SnSi3H, two-dimensional structure / DFT (LDA) / conduction band minimum below the vacuum level: 3.74 eV
Sn2SiGeO8 (#1) / r2SCAN+D3(BJ)-ATM / conduction-band effective mass: 0.51 m₀
Ag2As2S3Te2Se (#8) / DFT-PBE (remark: doubtful: the cell and its end members may not have kept one structure) / mixing energy relative to Ag2As2S3Te3 and Ag2As2S3Se3 in the Cm structure: -0.880 meV/atom
Cd2SnO4 (#55), (0 1 0) surface plane, 10.0 Å film / PBE+D3 / conduction band minimum below the vacuum level: 5.23 eV
cubic WC / PET-OMAD-S (machine-learned potential) / volume: 10.3 Å^3/atom; vs experiment: WC (P-6m2): volume 10.38 Å³/atom (diffraction)
ordered Ga0.8Al0.2P (#119) / DFT-PBE / conduction-band effective mass: 0.36 m₀
β-NaBH4 (#137), (0 0 1) surface plane, 11.6 Å film / DFT-r2SCAN / conduction band minimum below the vacuum level: 0.55 eV
AlOCl (#59) / PBE+D3(BJ) / lattice parameter along the a axis: 3.149 Å / unit-cell edge length b: 3.635 Å / c-axis length: 7.825 Å; vs experiment: a = 3.61, b = 3.62, c = 7.67 Å (diffraction, on the paper's own axes)
WC-type NbN, (11-20) surface plane, 8.8 Å film / DFT-PBE (remark: doubtful: it includes the strain energy of another functional's geometry) / E_surf: 3.05 J/m²
GaAs, carbon-on-arsenic substitution, 1 in 16 / DFT-PBEsol (remark: doubtful) / substitutional energy: 2.46 eV
SnSi5Ge6 (#8) / DFT-PBEsol / computed electronic band gap: 0.26 eV
NaNbO3 (R3c), (11-20) surface, 5.4 Å film / PET-OMat-S (machine-learned potential) / E_surf: 0.60 J/m²
MnFe3F8 (#65), neutral iron vacancy (site 1 of 2), 24-atom cell / DFT-PBEsol (remark: not the ground state) / average outward breathing displacement of the defect's nearest neighbours: 0.203 Å / maximum host-atom displacement: 0.300 Å
C1b NiMnSb, (1 1 0) surface plane, 10.4 Å film / SevenNet-l3i5 (machine-learned potential) / E_surf: 1.21 J/m²
CdZnSSe (#156), (11-20) surface plane, 6.2 Å film / HSE06@PBE / conduction band minimum below the vacuum level: 3.73 eV
ordered Sn0.2Si0.8C (#160), neutral tin vacancy, 40-atom cell / DFT-PBEsol (remark: doubtful: the moment doesn't fit the electron count, so bands are partly filled on this k-mesh) / total spin moment per cell: 1.125 μB / maximum local spin moment: 0.219 μB